Simulation summary

| Compound | Symmetry | Case | Functional | Result | observed |
|---|---|---|---|---|---|
| VBaS2O8 | R-3 | chromium at the vanadium position, 1 in every 4 substituted | DD-RSH-CAM | calculated HOMO-LUMO gap 7.428 eV; total spin moment per cell 13 μ_B; largest atomic spin magnetic moment 3.488 μ_B | - |
| In2SnMoO8 | Cmmm | - | r²SCAN | a-axis lattice constant 6.687 Å; length of lattice vector b 6.942 Å; unit-cell edge length c 6.397 Å | - |
| CuIr3 | C2/m | neutral copper vacancy, 36-atom supercell, Ir-rich conditions | PET-OMat-S (machine-learned potential) | E_f 1.54 eV | - |
| InTi3 | Pm-3m | (111) surface, film 7.1 angstroms in thickness | r²SCAN | vacuum work function 4.28 eV | - |
| Pt3Ba | R-3m | - | GGA-PBEsol | average volume per atom 24.0 A^3/atom | - |
| ThIr2Ge2 | P4/nmm | neutral Th vacancy, 40-atom cell | r²SCAN | density of states within about 0.4 eV of the Fermi energy 0.443 states/eV per atom | - |
| AlCu2Ni | P4/mmm | germanium at the aluminum position, 1 in every 8 substituted | PET-OMat-S (machine-learned potential) | substitution energy E_sub 0.86 eV | - |
| Pt3Fe2Mo | P4/mmm | (110) surface, film 7.6 angstroms in thickness | EAM (force field) | surface formation energy 2.48 J m-2 | - |
| PbCO3 | R32 | - | AM05 | calculated energy band gap 3.16 eV | PbCO3 (Pnma): band gap 4.4 eV |
| InCuAgSc | F-43m | (110) surface, film 9.2 angstroms in thickness | r²SCAN | mean NN distance 2.786 Å; height difference between the highest and lowest nuclei in the film 7.195 Å; smallest interatomic separation 2.737 Å | - |
| AlCu2Ta | P4/mmm | neutral aluminum vacancy, supercell of 32 atoms | HSE03 | density of states within about 0.4 eV of the Fermi energy 0.457 states/eV per atom | - |
| ZnCdSSe | Pm | neutral sulfur vacancy (site 4 of 4), supercell of 32 atoms | HSE | calculated largest energy gap near the Fermi level 1.789 eV; calculated HOMO-LUMO gap 1.789 eV | Cd0.5Zn0.5S0.5Se0.5 (wurtzite, P63mc): band gap 2.45 eV (film, 300 K, optical transmission) |